DFT results

| compound | space group | case | experiment | theory | remark | result |
|---|---|---|---|---|---|---|
| WCuAl2 | I4/mmm | - | - | DFT (LDA) | - | near-Fermi-level density of states (DOS, window half-width ≈ 0.2 eV) 0.899 states/eV per atom; average electron speed at the Fermi level 2.439 10⁵ m/s |
| Sn2GeSiAs4 | I-42m | - | - | PET-MAD-S 1.6 (machine-learned potential) | doubtful: the cell is unstable against strain in DFT | elastic constant C11 87.26 GPa; elastic constant C12 52.79 GPa; elastic constant C13 26.05 GPa; elastic constant C33 22.87 GPa; elastic constant C44 10.02 GPa |
| rock-salt PbSe | Fm-3m | [001]–[110] shear strain: +3.6% | - | optB88-vdW | - | min. optical phonon freq. at Γ (imag. as negative) 33.93 1/cm |
| Sr2ZnCuO4 | Amm2 | - | - | HISS | - | total magnetic moment per atom 0.1 μB/atom |
| Tl2GaAl2N5 | I-4m2 | - | - | PET-OMAD-S+D3(BJ) (machine-learned potential) | - | shear modulus (VRH average) 65.56 GPa; aggregate Young's modulus Y (VRH) 173.1 GPa; elastic constant C11 273.1 GPa; elastic constant C12 73.51 GPa; elastic constant C13 134.5 GPa; elastic constant C33 211.7 GPa |
| ZrHf2Ru | P4mm | using the ZrTa2Ru cell parameters | - | DFT-HSE06 | - | near-Fermi-level density of states (DOS, window half-width ≈ 0.2 eV) 0.716 states/eV per atom; average electron speed at the Fermi level 4.817 10⁵ m/s |
| GaVO4 | I-4 | at 4 GPa | - | DFT-HSE06 | - | mean atomic volume 15 Å3/atom |
| ScIn2N3 | Imm2 | - | - | DFT-PBEsol | - | mean atomic volume 15 Å3/atom |
| In2SiO | I-42d | - | - | DFT-r2SCAN | - | D_calc 5.350 g/cc; average nearest-neighbor distance ⟨d_NN⟩ 2.334 Å; unit-cell parameter a 5.441 Å; lattice parameter c 11.48 Å; average distance from the Si site to its 4 nearest neighbors 2.564 Å |
| TiGe2C3 | P63mc | - | - | TASK | - | CBM effective mass 0.54 m_0 |
| Sr2MgSb2 | Cmc21 | - | - | AM05 | - | formation energy -0.9 eV atom⁻¹ |
| CuGeBiTe | R3m | - | - | DFT-r2SCAN | - | theoretical VBM–CBM gap 0.0 eV |
| Co3PtGeSi3 | R3 | - | - | r2SCAN+rVV10 | - | formation energy -0.3 eV atom⁻¹ |
| HgZn5S4Se2 | P3m1 | - | - | PBEsol+D3(BJ)+U | - | theoretical direct band gap 1.134 eV |
| zinc-blende GeC | F-43m | - | - | GFN1-xTB (tight binding) | - | mean atomic volume 12 Å3/atom |
| DySc4 | I4/mmm | - | - | MACE-MPA-0 (machine-learned potential) | - | mean atomic volume 26 Å3/atom |
| RuSbAs | P21/c | - | - | PET-OMAD-S (machine-learned potential) | without LO-TO splitting | ω_max(Γ) 278 1/cm |
| MoRu7 | Cmm2 | - | - | DFT-PBEsol | - | near-Fermi-level density of states (DOS, window half-width ≈ 0.2 eV) 0.802 states/eV per atom; shear modulus (VRH average) 202.3 GPa; aggregate Young's modulus Y (VRH) 505.8 GPa; Poisson's ratio from the Hill-averaged bulk and shear moduli 0.250; aggregate compressional wave velocity V_P 7.023 km s⁻¹; v_t (polycrystal) 4.055 km s⁻¹ |
| TiPtRu2 | P4/mmm | - | - | DFT-r2SCAN | - | D_calc 12.95 g/cc; average nearest-neighbor distance ⟨d_NN⟩ 2.710 Å; unit-cell parameter a 3.833 Å; lattice parameter c 3.885 Å; average distance from the Ru site to its 12 nearest neighbors 2.723 Å |
| Mg3Zn4O7 | R3m | +3% biaxial strain in the (0001) plane, other dimensions held | - | DFT-r2SCAN | - | static k value 8 |
| YScAl4 | F-43m | - | - | N12 | - | min. optical phonon freq. at Γ (imag. as negative) 190.7 1/cm |
| Lu2Mg | P63/mmc | - | - | SevenNet-0 (machine-learned potential) | - | shear modulus (VRH average) 9.10 GPa; aggregate Young's modulus Y (VRH) 25.65 GPa; elastic constant C11 60.75 GPa; elastic constant C12 46.96 GPa; elastic constant C13 33.95 GPa; elastic constant C33 70.18 GPa |
| HfTiCu | P4/nmm | - | - | DFT-r2SCAN | - | mean atomic volume 17 Å3/atom |
| Ag2ZnSiS2TeSe | Cm | - | - | r2SCAN-L | - | formation energy -0.4 eV atom⁻¹ |
| RbAu | P-6m2 | - | - | DFT-PBEsol | - | theoretical direct band gap 1.979 eV |
| BaSrLaRuO6 | R3 | +1.5% axial strain in the [11-20] direction | - | r2SCAN+rVV10 | not the ground state | total magnetic moment per atom 0.3 μB/atom |
| Mo2SSe2Te | Pm | biaxially strained by -1% in the (001) plane | - | r2SCAN+D3(BJ) | without LO-TO splitting | ω_max(Γ) 407 1/cm |
| ZrRu3Si2 | P6/mmm | - | - | DFT-PBEsol | - | formation energy -0.6 eV atom⁻¹ |
| VPt | Pm-3m | - | VPt (P4/mmm): volume = 14.08 Å³/atom (diffraction) | DFT-HSE06 | - | mean atomic volume 15 Å3/atom |
| NiAu2CuSn2 | Immm | +0.75% axial strain in the [001] direction | - | r2SCAN+SOC | - | near-Fermi-level density of states (DOS, window half-width ≈ 0.2 eV) 0.406 states/eV per atom |
| Mg3Y | Pm-3m | - | - | HSE12 | - | theoretical VBM–CBM gap 0.0 eV |
| MgSO4 | I-4 | - | MgSO4 (Pnma): highest zone-centre phonon = 1256 cm⁻¹ (powder, Raman spectroscopy) | SevenNet-0 (machine-learned potential) | without LO-TO splitting | ω_max(Γ) 1091 1/cm |